DFT results

At the r²SCAN+D4 level, Bi<sub>2</sub>S<sub>2</sub>Te (space group I4/mmm, tetragonal) shows a computed bandgap of 0.0 eV.

At the DFT-HSE06 level, ScInS2 (space group P63/mmc) shows a computed bandgap of 0.9 eV.

At the rMS-RPBEl level, In<sub>4</sub>B<sub>2</sub>P<sub>5</sub>Sb (space group P3m1, trigonal) shows a computed bandgap of 0.0 eV.

At the PBE0@PBE level, GaAlSb2 (space group Cm) shows a computed bandgap of 1.5 eV.

According to DFT-PBEsol, YCuCoP<sub>2</sub> (space group I-4m2, tetragonal) has a computed bandgap of 0.0 eV.

According to DFT-HSE06, ceria (cerium(IV) oxide) (space group Fm-3m, cubic) has a computed bandgap of 3.6 eV. As measured, CeO2 (Fm-3m) has a band gap of 3.23 eV (fluorite, diffuse reflectance).

At the HISS level, Co<sub>2</sub>RuAl<sub>4</sub> (space group R3m, rhombohedral) shows a computed bandgap of 0.0 eV.

According to DFT-PBEsol, CuGaOSe (space group P3m1) (at 5 GPa) has a computed bandgap of 0.0 eV.

At the DFT-HSE06 level, ordered TaW<sub>0.2</sub>Mo<sub>0.8</sub> (space group P4/mmm, tetragonal) shows a computed bandgap of 0.0 eV.

According to DFT-PBEsol, double perovskite Cs<sub>2</sub>KBiBr<sub>6</sub> has a computed bandgap of 3.4 eV.

At the PBE0 level, K<sub>4</sub>Na<sub>2</sub>SbBi (space group P-6m2, hexagonal) (-1.2% [1-100] uniaxial strain) shows a computed bandgap of 1.2 eV.

According to HSE06+D3(BJ), ordered Zr<sub>0.5</sub>Ti<sub>0.5</sub>Te<sub>2</sub> (space group P2/m, monoclinic) (+2% [001] uniaxial strain) has a computed bandgap of 0.0 eV.

At the WC level, MnCu2Ga (space group P4/mmm) (remark: not the ground state) shows a computed bandgap of 0.0 eV.

At the DFT-HSE06 level, RbCuMnTe2 (space group I-4m2) (+1.2% uniaxial strain along [001]) shows a computed bandgap of 1.8 eV.

At the BEEF-vdW level, TaS2 (space group R-3m) shows a computed bandgap of 0.0 eV.

At the DFT-HSE06 level, ScGaNb<sub>2</sub>O<sub>8</sub> (space group P-1, triclinic) shows a computed bandgap of 4.9 eV.

According to r²SCAN+rVV10, TaNbO<sub>5</sub> (space group Pm, monoclinic) (at 2.5 GPa) has a computed bandgap of 2.2 eV.

At the DFT-r2SCAN level, CePdAs<sub>2</sub> (space group P4/nmm, tetragonal) shows a computed bandgap of 0.0 eV.

At the HSE06+D3 level, C<sub>7</sub>H<sub>5</sub>NO<sub>5</sub> (space group P-1, triclinic) (under biaxial strain of +0.8% in the (100) plane) shows a computed bandgap of 3.6 eV.

According to DFT (LDA), BaCa<sub>2</sub>Ag<sub>3</sub>O<sub>6</sub> (space group C2/m, monoclinic) has a computed bandgap of 0.0 eV.

At the DFT-r2SCAN level, Mg4ZnCdS6 (space group C2) shows a computed bandgap of 1.9 eV.

According to DFT-r2SCAN, Mn<sub>5</sub>FeC<sub>2</sub> (space group Pmn2<sub>1</sub>, orthorhombic) (at 2 GPa) has a computed bandgap of 0.0 eV.

According to sX-LDA, Ga<sub>2</sub>NP (space group Pmn2<sub>1</sub>, orthorhombic) has a computed bandgap of 0.0 eV.

According to M08-SO, Sc6S2Se2Te5 (space group C2/m) has a computed bandgap of 3.4 eV.